Calculated properties

Within rVV10, a sheet of Sn2PtSe6 [C2/m] (1L) is found to have an E_form of -0.23 eV/atom.
Within r2SCAN+SOC, ScHf2Pt2 [P4/mbm] is found to have a DOS within ~0.4 eV of EF of 0.841 states/eV per atom.
Au5Cu4 [I4/mmm] was studied in r²SCAN, where its E_form equals -0.03 eV/atom.
Zinc at the aluminum position (site 2 of 3) in InGaAl3N5 [Cm] (1/9 substitution) was studied in GGA-PBEsol, where its substitution energy E_sub equals 4.19 eV.
Within GW (G₀W₀@r2SCAN), the (010) surface of Ag2CdSiSeTe3 [Cm] (4.4 Å film) is found to have a computed minimum vertical band gap of 3.767 eV.
A sheet of Nb7S12 [C2/m] (2L) was studied in r2SCAN+D3(BJ), where its average nearest-neighbor distance equals 2.461 Å, its separation of the outermost nuclei along the surface normal equals 21.65 Å and its average interlayer distance d equals 12.33 Å.
Mercury at the lithium position in Li2Cu2TeO6 [C2/m] (1/8 substitution) was studied in MACE-MPA-0 (machine-learned potential), where its substitution energy E_sub equals 3.80 eV.
Within DD-PBE0, wolframite-type scandium orthoniobate [P2/c] is found to have a computed maximum gap around the Fermi energy of 5.508 eV and a computed energy gap between occupied and unoccupied states of 5.508 eV. Measurements on it find a band gap of 4.8 eV (monoclinic wolframite-type, powder, UV-vis diffuse reflectance).
Within DFT-LDA, Pt substituting for Ni in NiZrGeAs [P4/nmm] (1 in 8) (remark: doubtful: it includes the strain energy of another functional's geometry) is found to have a substitution energy E_sub of 0.61 eV.
The (101) surface of tetragonal WO3 [P4/ncc] (6.6 Å film) was studied in GGA-PBEsol, where its ionization potential equals 8.42 eV.
Within HSE, K2CN2 (dipotassium cyanamide) [C2/m] is found to have a shortest nearest-neighbor distance of 1.232 Å.
Within HSE, Mg2Co3O8 [C2/m] is found to have a net magnetic moment μ of 0.23 μ_B/atom.
Within HSE, the (0 1 0) surface plane of Pd3Sb2 [Ibam] (16.3 Å thin film) is found to have a computed band gap of 0.00 eV.
Within HSE, Hf5In3 [P6_3/mcm] is found to have a DOS within ~0.4 eV of EF of 0.614 states/eV per atom.
La2Zn3Ga2 [C2/m] was studied in HSE, where its E_form equals -0.51 eV/atom.
KAuCdS2 [P2/c] was studied in r²SCAN, where its direction-averaged hole mass mh (harmonic mean) equals 0.952 m₀.
Within HSE12s, the (010) surface of Y2IrNi [Amm2] (5.8 Å film) is found to have a workfunction of 3.62 eV.
Within GGA-PBEsol, Mg7Zn2Al2 [C2/m] (remark: without LO-TO splitting) is found to have a top zone-centre optical mode of 319 cm-1.
Within HSE, the (11-20) surface plane of Be2Zn3Se5 [R3m] (3.8 Å thin film) is found to have an ionization potential of 6.67 eV.
CoAg3TiAl3 [P2] was studied in MACE-MPA-0 (machine-learned potential), where its ΘD (elastic) equals 232.1 K.
Within GGA-PBEsol, manganese at the copper position in CuZrP2 [P4/nmm] (1/8 substitution) is found to have a DOS within ~0.4 eV of EF of 0.344 states/eV per atom, a degree of spin polarisation around EF of -15.57 %, a net magnetic moment of the simulation cell (spin only) of 2.397 Bohr magnetons and a maximum local spin moment of 2.123 Bohr magnetons.
Within r²SCAN, carbon at the phosphorus position (site 1 of 2) in Y5P4Sb [R-3m] (1/12 substitution) is found to have a unit-cell edge length a of 4.020 Å, a c of 50.79 Å, a doped-site bond distance d_avg, averaged over the 6 nearest neighbours of 2.632 Å and a volumetric strain based on volume per atom of -1.914 %.
Within PET-OMat-S+D3(BJ) (machine-learned potential), In2Al2BAs2P3 [Cm] is found to have an E_form of -0.21 eV/atom.
The (001) surface of V10Mo [C2/m] (11.2 Å film) was studied in HISS, where its computed band gap equals 0.00 eV.